{"compound": "PtPd2NiSi4", "space_group": "Pm", "system": "+1% uniaxial strain along [100]", "method": "PBEsol", "density of states N(E) averaged over approximately EF ± 0.2 eV [states/eV per atom]": 0.283, "energy difference ΔE with respect to the unstrained lattice [meV per atom]": 0.890, "axial stress under uniaxial loading (tensile positive) [GPa]": 1.821}
{"compound": "Cu4Al3 intermetallic", "space_group": "C2/m", "method": "WC", "density of states N(E) averaged over approximately EF ± 0.2 eV [states/eV per atom]": 0.254}
{"compound": "Fe5Co2", "space_group": "Fmmm", "method": "PBEsol", "remark": "doubtful", "density of states N(E) averaged over approximately EF ± 0.2 eV [states/eV per atom]": 0.855}
{"compound": "MnVBi2Br2", "space_group": "Pm", "method": "MS2", "remark": "not the ground state", "density of states N(E) averaged over approximately EF ± 0.2 eV [states/eV per atom]": 0.444, "spin polarization near the Fermi level [%]": 36.43, "largest local spin magnetic moment μ_spin [μB]": 4.149}
{"compound": "NiPdGeSi", "space_group": "Pm", "system": "+2.4% [100] uniaxial strain", "method": "PBEsol", "density of states N(E) averaged over approximately EF ± 0.2 eV [states/eV per atom]": 0.299}
{"compound": "Cu", "method": "PBE", "density of states N(E) averaged over approximately EF ± 0.2 eV [states/eV per atom]": 0.304, "mean carrier speed at the Fermi energy [10⁵ m/s]": 10.91, "modulus of rigidity (Hill average) [GPa]": 50.36, "aggregate Young's modulus Y (VRH) [GPa]": 134.8, "C11 [GPa]": 173.7, "C12 [GPa]": 121.8, "experimental value": "shear modulus = 46 GPa (298 K, annealed), Young's modulus = 117 GPa (bulk material), C11 = 168.4 GPa (single crystal, 300 K), C12 = 122.5 GPa (fcc)"}
{"compound": "magnesium palladium fluoride MgPdF4", "space_group": "Cmmm", "system": "biaxially strained by +2% in the (010) plane, cell otherwise fixed", "method": "PBE", "density of states N(E) averaged over approximately EF ± 0.2 eV [states/eV per atom]": 0.905, "energy difference ΔE with respect to the unstrained lattice [meV per atom]": 6.338, "average in-plane stress (tensile positive) [GPa]": 4.304}
{"compound": "lead germanide PbGe", "space_group": "I-4m2", "method": "PBE", "density of states N(E) averaged over approximately EF ± 0.2 eV [states/eV per atom]": 0.501, "mean carrier speed at the Fermi energy [10⁵ m/s]": 11.78}
{"compound": "SnGe", "space_group": "F-43m", "system": "+1% uniaxial strain along [111]", "method": "PW91", "density of states N(E) averaged over approximately EF ± 0.2 eV [states/eV per atom]": 0.066}
{"compound": "bismuth ruthenium oxide BiRuO3", "space_group": "R3c", "system": "shear strain of +2.25% between the [0001] and [1-100] directions", "method": "PBEsol", "density of states N(E) averaged over approximately EF ± 0.2 eV [states/eV per atom]": 0.620, "energy difference ΔE with respect to the unstrained lattice [meV per atom]": 1.634, "shear stress [GPa]": 1.978}
{"compound": "calcium titanium iron oxide Ca2TiFeO6", "space_group": "P4/mmm", "method": "WC", "density of states N(E) averaged over approximately EF ± 0.2 eV [states/eV per atom]": 0.176, "spin polarization near the Fermi level [%]": -56.12, "largest local spin magnetic moment μ_spin [μB]": 2.660}
{"compound": "GaAl3 intermetallic", "space_group": "C2/m", "system": "(001)-plane biaxial strain: -1.5%", "method": "PBE", "density of states N(E) averaged over approximately EF ± 0.2 eV [states/eV per atom]": 0.402, "energy difference ΔE with respect to the unstrained lattice [meV per atom]": 1.535, "average in-plane stress (tensile positive) [GPa]": -0.860}